DFT results

Compound, Symmetry, System, Functional, Remark, Result, experiment
tetragonal Ni₄AgZn₅, P4/mmm, "iron dopant on a nickel site (FeNi) (site 2 of 2), 25% Fe substitution", WC, -, density of states within about 0.4 eV of the Fermi energy 0.456 states/eV per atom; spin polarization P close to the Fermi level -21.87 %; total spin moment per cell 2.201 Bohr magnetons; max. atomic spin moment ms 2.315 Bohr magnetons, -
triclinic Re₃Se₄Cl, P1̄, "2D slab, 1L", PBE+D3(BJ), -, cleavage energy 0.44 J m-2, -
monoclinic Ge₂BiSbSe₅, Cm, -, GGA-PBE, -, CBM effective mass 0.20 m_e, -
tetragonal CuSnO₂, P4mm, -, LDA, -, ΔHf -0.92 eV/atom, -
rhombohedral K₄Cl₃Br, R3̄m, "calcium dopant on a potassium site (CaK) (next to 6 Cl), +1% (0001) biaxial strain ({111} of the parent cubic lattice), 1 out of 16 replaced", GGA-PBEsol, -, lattice parameter along the a axis 4.511 angstrom; length of lattice vector c 43.64 angstrom; average of the 6 shortest interatomic distances from the doping site 2.785 angstrom; ΔV/V (per-atom volumes) 0.647 %, -
Si, -, "(110) surface plane, slab thickness 11.5 Å, H-passivated", GGA-PBEsol, -, slab thickness between the outermost non-H nuclei 9.579 angstrom; d_min (non-H atoms only) 2.345 angstrom, -
monoclinic InGaAlP₃, Cm, "(010) surface plane, 4.0 Å thick film", GGA-PBE, -, valence band maximum below the vacuum level 5.68 eV, -
orthorhombic GaAl₂N₃, Immm, "neutral nitrogen-site vacancy (VN) (site 2 of 2), 30-atom host supercell, chemical potentials taken from the elemental phases", MACE-MPA-0 (machine-learned potential), -, E_f 3.81 eV, -
trigonal In₂GaPAs₂, P3m1, "(112̄0) surface plane, 6.2 Å thick film", HSE, -, calculated smallest valence-to-conduction band gap at the same k-point 1.329 eV, -
monoclinic WMo₂S₆, Cm, "2D slab, 1L", GGA-PBEsol, -, valence band maximum below the vacuum level 5.98 eV, -
B2 HfRu, Pm3̄m, -, GGA-PBE, -, density of states within about 0.2 eV of the Fermi energy 0.230 states/eV per atom, -
Fe2MoNi2, C2/m, -, GGA-PBE, -, mass per unit volume 8.869 g cm⁻³; avg. NN distance rNN 2.444 angstrom; lattice parameter along the a axis 11.70 angstrom; cell parameter along the b axis 4.199 angstrom; length of lattice vector c 2.519 angstrom; conventional unit cell angle β 100.5 °, -
Hf4WC5, Immm, -, RPBE, doubtful: it includes the strain energy of another functional's geometry, ΔHf -0.78 eV/atom, -
rhombohedral TiAlGa₂O₆, R3, -, GGA-PBE, -, magnetic moment 0.10 μ_B/atom, -
cubic BaSrZnWO₆, F4̄3m, -, HSE, -, calculated Eg 4.00 eV, "BaSrZnWO6 (Fm-3m): band gap = 3.5 eV (powder, 295 K, diffuse reflectance)"
trigonal CoCu, P3̄m1, -, PBE+rVV10L, -, density of states within about 0.4 eV of the Fermi energy 0.778 states/eV per atom; spin polarization P close to the Fermi level -57.21 %; max. atomic spin moment ms 1.688 Bohr magnetons, -
cubic Laves phase SrPd₂, -, -, PET-OMat-S (machine-learned potential), -, volume 20.8 Å³ per atom, volume = 19.77 Å³/atom (diffraction)
BiSbSeTe2, R3m, "sheet, 1 layer", PET-OMAD-S (machine-learned potential), doubtful: it includes the strain energy of another functional's geometry, ΔHf -0.22 eV/atom, -
monoclinic Mo₃Se₅Te, Cm, "2D slab, 1L", optB86b-vdW, -, calculated smallest valence-to-conduction band gap at the same k-point 1.401 eV, -
α-ZrNBr, -, "2D slab, layer count 2", HSE06@PBE, -, calculated Eg 3.13 eV, -
rock-salt RbH, Fm3̄m, "(110) surface plane, 6.3 Å thick film", GGA-PBEsol, -, γ_surf 0.29 J m-2, -
trigonal PbCdSnTe₃, P3m1, "(112̄0) surface plane, 8.8 Å thick film", AM05, -, valence band maximum below the vacuum level 4.58 eV, -
monoclinic Sc₂GaAl₃N₆, Cm, -, GGA-PBEsol, -, avg. distance from Ga to its 4 NNs 1.956 angstrom; avg. distance from Sc to its 4 NNs 2.050 angstrom, -
Si4CGe3, Pm, "S substituting for C (site 2 of 2), 1 in 4", LDA, -, max. atomic spin moment ms 0.000 Bohr magnetons, -
orthorhombic Co₃Ni₃P₄, Pmm2, "neutral antisite phosphorus on the cobalt sublattice (PCo) (site 2 of 2), 30 atoms/cell", GGA-PBEsol, "doubtful: the average over energy may be far from the value at the Fermi level itself, and can even change the other way", density of states within about 0.4 eV of the Fermi energy 0.486 states/eV per atom, -
elpasolite K₂NaAlF₆, -, "zinc dopant on a sodium site (ZnNa), 1 in every 4 substituted", r²SCAN, -, total spin moment per cell 0.999 Bohr magnetons; max. atomic spin moment ms 0.442 Bohr magnetons, -
hcp Mg, -, "(0001) surface plane, 20.6 Å thick film", PBE+D3(BJ), doubtful: it includes the strain energy of another functional's geometry, γ_surf 0.79 J m-2, Mg (P63/mmc): mean surface energy = 0.79 J/m²
ilmenite CdSnO3, R-3, -, LDA, doubtful, hole effective mass (harmonic mean over directions) 2.547 m_e, -
1T-VTe₂, -, "2D slab, 1L", PBE+D3(BJ), -, cleavage energy 0.62 J m-2, -
trigonal Nb₂W₂S₅Se₃, P3m1, -, PBE+D3(BJ), doubtful, density of states within about 0.4 eV of the Fermi energy 0.365 states/eV per atom, -
tetragonal SrTiO₃, -, -, GGA-PBEsol, doubtful: it includes the strain energy of another functional's geometry, ΔHf -3.26 eV/atom, "SrTiO3 (perovskite, Pm-3m): formation enthalpy = -1653 kJ/mol (galvanic cell measurements)"
orthorhombic Co₃Al₂GeO₈, Imm2, -, WC, -, max. atomic spin moment ms 2.357 Bohr magnetons, -